Calculated properties

DFT (r2SCAN) gives NiCu₂Sn₄ intermetallic (space group R-3m, #166) an a-axis lattice constant of 4.208 Å, a c-axis length of 26.66 Å, a crystal density of 8.052 g/cm3, a mean nearest-neighbour distance of 2.582 Å, a shortest Ni–X distance (X in the first shell) of 2.486 Å and a first-shell Ni bond distance (max.) of 2.663 Å. DFT (r2SCAN) gives tantalum germanide (TaGe) (space group Immm, #71) an a-axis lattice constant of 3.425 Å, a b lattice parameter of 5.157 Å, a c-axis length of 7.876 Å, a crystal density of 12.11 g/cm3 and a mean nearest-neighbour distance of 2.562 Å. DFT (r2SCAN) gives Ta₂Nb₉ intermetallic (space group C2/m, #12) (+1.5% uniaxial strain along [001]) an a-axis lattice constant of 13.63 Å, a b lattice parameter of 4.635 Å, a c-axis length of 7.287 Å, a crystal density of 10.02 g/cm3, a mean nearest-neighbour distance of 2.839 Å and a shortest Nb–X distance (X in the first shell) of 2.834 Å. DFT (r2SCAN) predicts that hafnium niobium tungsten carbide (HfNb₂WC₃) (space group R3m, #160) has an a-axis lattice constant of 3.147 Å, a c-axis length of 30.50 Å, a crystal density of 11.12 g/cm3, a mean nearest-neighbour distance of 2.189 Å, a shortest C–X distance (X in the first shell) of 2.110 Å and a first-shell C bond distance (max.) of 2.296 Å. DFT (r2SCAN) predicts that anti-K2NiF4-type K₄OBr₂ (+2% uniaxial strain along [110]) has an a-axis lattice constant of 5.176 Å, a c-axis length of 16.48 Å, a crystal density of 2.499 g/cm3, a mean nearest-neighbour distance of 2.782 Å, a shortest Br–X distance (X in the first shell) of 3.322 Å and a first-shell Br bond distance (max.) of 3.716 Å. Experiment gives unstrained K4OBr2 (anti-K2NiF4 type, I4/mmm) a = 5.145, c = 16.527 Å. DFT-PBEsol gives La4CoAg2 (space group C2/m) an a-axis lattice constant of 12.81 Å, a b lattice parameter of 5.015 Å, a c-axis length of 6.084 Å, a crystal density of 7.405 g/cm3, a mean nearest-neighbour distance of 2.770 Å and a cell angle beta (conventional cell) of 107.7 degrees. hybrid DFT (HSE06) predicts that bismuth orthoniobate (space group C2/c, #15) (+0.75% biaxial strain in the (010) plane) has an a-axis lattice constant of 7.194 Å, a b lattice parameter of 11.16 Å, a c-axis length of 5.120 Å, a crystal density of 7.682 g/cm3, a mean nearest-neighbour distance of 1.970 Å and a shortest O–X distance (X in the first shell) of 1.867 Å. In the lab, unstrained BiNbO4 (phase not stated) shows a density of 7.297 g/cm³ (from XRD lattice parameters). r²SCAN+D3(BJ) predicts that Hf₄ZrS₅Se₅ (space group P3m1, #156) has an a-axis lattice constant of 3.698 Å, a c-axis length of 30.20 Å, a crystal density of 6.316 g/cm3 and a mean nearest-neighbour distance of 2.596 Å. hybrid DFT (HSE06) gives BeZn₂Se₂Te (space group P3m1, #156) an a-axis lattice constant of 4.013 Å, a c-axis length of 19.69 Å, a crystal density of 5.143 g/cm3, a mean nearest-neighbour distance of 2.391 Å, a shortest Te–X distance (X in the first shell) of 2.455 Å and a first-shell Te bond distance (max.) of 2.636 Å. DFT-PBEsol predicts that LaGdNi₄Ga₂ intermetallic (space group P-6m2, #187) (at 8 GPa) has an a-axis lattice constant of 4.066 Å, a c-axis length of 8.742 Å, a crystal density of 8.892 g/cm3, a mean nearest-neighbour distance of 2.486 Å, a shortest Gd–X distance (X in the first shell) of 2.659 Å and a first-shell Gd bond distance (max.) of 3.137 Å. hybrid DFT (HSE06) gives barium strontium hafnium sulfide (BaSrHfS₄) (space group I4mm, #107) an a-axis lattice constant of 4.926 Å, a c-axis length of 15.40 Å, a crystal density of 4.724 g/cm3 and a mean nearest-neighbour distance of 2.633 Å. DFT (r2SCAN) gives beta-niobium hemicarbide (at 6 GPa) an a-axis lattice constant of 5.389 Å, a c-axis length of 4.909 Å, a crystal density of 7.984 g/cm3, a mean nearest-neighbour distance of 2.172 Å, a shortest Nb–X distance (X in the first shell) of 2.170 Å and a first-shell Nb bond distance (max.) of 2.191 Å. In the lab, Nb2C (hexagonal, P-31m) at ambient pressure shows a = 5.417, c = 4.972 Å. In the lab, Nb2C (phase not stated) at ambient pressure shows a density of 7.8 g/cm³. HSE06+D3 predicts that cinnabar (mercury(II) sulfide) (space group P3₂21, #154) has an a-axis lattice constant of 4.279 Å, a c-axis length of 9.617 Å, a crystal density of 7.599 g/cm3, a mean nearest-neighbour distance of 2.366 Å, a shortest Hg–X distance (X in the first shell) of 2.366 Å and a first-shell Hg bond distance (max.) of 2.366 Å. Experimentally, it has a = 4.149, c = 9.495 Å (cinnabar, 298 K, X-ray diffraction) and a density of 8.09 g/cm³ (vermilion). HSE06+D3 predicts that C₆H₄BBrO₂ (space group C2/c, #15) (-0.75% biaxial strain in the (001) plane) has an a-axis lattice constant of 10.59 Å, a b lattice parameter of 10.03 Å, a c-axis length of 7.284 Å, a crystal density of 1.957 g/cm3, a mean nearest-neighbour distance of 1.244 Å and a shortest H–X distance (X in the first shell) of 1.081 Å. Experimentally, C6H4BBrO2 (C2/c) has a = 10.725, b = 10.068, c = 7.208 Å (120 K, X-ray diffraction, on the paper's own axes). DFT (r2SCAN) gives W₄IrPt₃ intermetallic (space group Fmm2, #42) an a-axis lattice constant of 5.495 Å, a b lattice parameter of 8.961 Å, a c-axis length of 9.874 Å, a crystal density of 20.67 g/cm3, a mean nearest-neighbour distance of 2.746 Å and a shortest W–X distance (X in the first shell) of 2.743 Å. r²SCAN+D3(BJ) predicts that C₆H₃F₃ (space group C2/c, #15) (at 1.5 GPa) has an a-axis lattice constant of 7.773 Å, a b lattice parameter of 10.62 Å, a c-axis length of 6.570 Å, a crystal density of 1.891 g/cm3, a mean nearest-neighbour distance of 1.208 Å and a shortest H–X distance (X in the first shell) of 1.077 Å. As measured, C6H3F3 (C2/c) has a = 7.424, b = 11.59, c = 7.047 Å (single crystal, 233 K, single-crystal X-ray diffraction, on the paper's own axes).